NaNdP4O12 (P21/c): calculated and measured properties

### Density
| source | value | notes |
|---|---|---|
| DFT (r2SCAN) | 3.4 g/cm³ | calculated |
| expt. | 3.45 g/cm³ | - |
| expt. | 3.43 g/cm³ | monoclinic, from lattice constants |

### Volume
| source | value | notes |
|---|---|---|
| DFT (r2SCAN) | 13.11 Å³/atom | calculated |
| expt. | 12.98 Å³/atom | diffraction |